crystal & space group & experiment & functional & atomic volume [Å3/atom] \\
\hline
Lu & P6$_{3}$/mmc, #194 & volume 29.69 Å³/atom (diffraction) & PBE & 29.2 \\